Compound	Symmetry	System	Theory	Remark	Volume [Å3/atom]	expt.
cubic PdSe2	Pa-3	external pressure of 3 GPa	PBE	-	20	PdSe2 (Pbca) at ambient pressure: volume 21.20 Å³/atom (diffraction)
tetragonal Hf2SiN4	I-42d	(001) plane strained biaxially by +2.4%	PBE	-	13	-
orthorhombic AuAg4	Ccce	-	PBEsol	-	19	-
NbReS4	P-6m2	-	rVV10	-	19	-
tetragonal MgPb4SSe4	I4mm	-	PBE	-	28	-
GeC7	P-43m	-0.5% biaxial strain in the (001) plane	r2SCAN	-	7	-
monoclinic GaNbS4	P2/m	-	PBE+D3(BJ)	-	19	-
trigonal GaAl2PAs2	P3m1	(0001) plane strained biaxially by +1.5%	rSCAN	-	23	-
trigonal W2AlN3	P3m1	-	PBE	-	12	-
cubic SrTiO3	Pm-3m	-	r2SCAN	-	12	volume 11.85 Å³/atom (diffraction)
matlockite-type SrFBr	P4/nmm	-3% uniaxial strain along [110]	PBE	-	23	-
tetragonal SnSe	P4/nmm	-	LDA	-	25	SnSe (Fm-3m): volume 27.27 Å³/atom (diffraction)
monoclinic LuScSi2O7	C2	-	PBE	-	12	-
PtAl2	I4/mmm	-2% biaxial strain in the (001) plane	PW91	-	15	unstrained PtAl2 (Fm-3m): volume 17.20 Å³/atom (diffraction)
tetragonal ordered CdSe0.25Te0.75	P-4m2	-	PBEsol	doubtful	33	-
W	Fm-3m	-	PBEsol	-	16	W (Im-3m): volume 15.85 Å³/atom (diffraction)
orthorhombic ordered Hf0.25Zr0.75N	Cmmm	(010) plane strained biaxially by +0.8%	PBE	-	12	-
monoclinic YGa2AlAs4	Pm	-	PBEsol	-	25	-
tetragonal PtCo2Al6	P4/mmm	external pressure of 4 GPa	PBEsol	-	15	-
hexagonal Zn2Al2O5	P63/mmc	-	PET-OMat-S (machine-learned potential)	-	11	-
orthorhombic LiAuS	Fddd	(100) plane strained biaxially by +3%	LDA	-	18	unstrained LiAuS (Fddd): volume 18.69 Å³/atom (153 K, diffraction)
EuGe2-type CaSi2	P-3m1	-	PBE	-	22	volume 22.25 Å³/atom (diffraction)
monoclinic Sr2HfRuO6	C2/m	(100) plane strained biaxially by +1%	MACE-MPA-0 (machine-learned potential)	-	13	-
tetragonal HfNb2N3	P4/mmm	external pressure of 1.5 GPa	r2SCAN	-	11	-